DFT results

[EAM (force field)] FeCo4 (C2/m, no. 12): average volume per atom = 11 Å^3/atom
[DFT (PBEsol)] Sr3CaPd4In2 (P1): average volume per atom = 24 Å^3/atom
[DFT (PBEsol)] indium nitride (InN) (F-43m, no. 216): average volume per atom = 15 Å^3/atom; vs expt.: InN (P63mc): volume 15.39 Å³/atom (diffraction)
[r2SCAN meta-GGA] Al5P3Sb2 (Cm, no. 8): average volume per atom = 24 Å^3/atom
[AM05] cubic zirconium carbide: average volume per atom = 13 Å^3/atom; vs expt.: volume 12.98 Å³/atom (298 K, diffraction)
[EAM (force field)] W4Mo (C2/m, no. 12): average volume per atom = 16 Å^3/atom
[SevenNet-0 (machine-learned potential)] Ti2InN3 (P-3m1): average volume per atom = 11 Å^3/atom
[DFT (PBEsol)] SrSnP (P4/nmm, no. 129): average volume per atom = 28 Å^3/atom
[DFT (PBEsol)] B2 AgSc (Pm-3m): average volume per atom = 19 Å^3/atom; vs expt.: volume 19.86 Å³/atom (diffraction)
[GFN1-xTB (tight binding)] Co3NiSi8 (Pm-3m, no. 221): average volume per atom = 14 Å^3/atom
[PET-MAD-S 1.6 (machine-learned potential)] B2 MgAg: average volume per atom = 18 Å^3/atom; vs expt.: volume 16.85 Å³/atom (diffraction)
[DFT (PBE)] MgZnO2 (P3m1, no. 156): average volume per atom = 12 Å^3/atom
[r2SCAN meta-GGA] TaW3Mo (Fmm2, no. 42): average volume per atom = 16 Å^3/atom
[PBE+D3(BJ)] 2H-WSSe (P63mc): average volume per atom = 19 Å^3/atom
[DFT-LDA] Sn2Pb2P2BrCl (P2/m, no. 10): average volume per atom = 26 Å^3/atom
[SevenNet-0 (machine-learned potential)] Ga4AlN5 (Imm2, no. 44): average volume per atom = 12 Å^3/atom
[DFT (PBEsol)] NaLiNb2O6 (C2/c, no. 15): average volume per atom = 13 Å^3/atom
[RPBE] rock-salt sodium fluoride (Fm-3m, no. 225): average volume per atom = 14 Å^3/atom; vs expt.: volume 12.44 Å³/atom (303 K, diffraction)
[MACE-MPA-0 (machine-learned potential)] FePtPd2Ni2 (C2, no. 5): average volume per atom = 14 Å^3/atom
[DFT (PBEsol)] Al3Ga3PN5 (P1, no. 1): average volume per atom = 12 Å^3/atom
[CHGNet 0.3.0 (machine-learned potential)] Sc3CoC4 (Immm): average volume per atom = 11 Å^3/atom; vs expt.: volume 11.11 Å³/atom (293 K, diffraction)
[DFT (PBEsol)] Sn2PbSeTe2 (P3m1): average volume per atom = 30 Å^3/atom
[DFT (PBEsol)] Al3GaAs4 (P-43m): average volume per atom = 23 Å^3/atom
[DFT (PBEsol)] Cr2GaC MAX phase (P63/mmc): average volume per atom = 11 Å^3/atom
[rigid-ion Morse (force field)] MgZnAl4O8 (F-43m, no. 216): average volume per atom = 9 Å^3/atom
[DFT (PBE)] K4SeS4 (P-43m, no. 215): average volume per atom = 31 Å^3/atom
[MACE-MPA-0 (machine-learned potential)] silicon carbide (SiC) (R-3m, no. 166): average volume per atom = 11 Å^3/atom; vs expt.: SiC (R3m): volume 10.33 Å³/atom (diffraction)
[MEAM (force field)] bcc Fe (Im-3m): average volume per atom = 12 Å^3/atom; vs expt.: volume 11.64 Å³/atom (10 K, diffraction)
[DFT (PBEsol)] L12 TaCo3 (Pm-3m, no. 221): average volume per atom = 12 Å^3/atom; vs expt.: volume 12.36 Å³/atom (diffraction)
[DFT (PBEsol)] Cs5KTe2H2 (I4/mmm): average volume per atom = 37 Å^3/atom
[DFT (PBEsol)] HfNi2Si2 (I4/mmm, no. 139): average volume per atom = 13 Å^3/atom
[PBEsol+D3(BJ)] RbO3Br (R3m, no. 160): average volume per atom = 17 Å^3/atom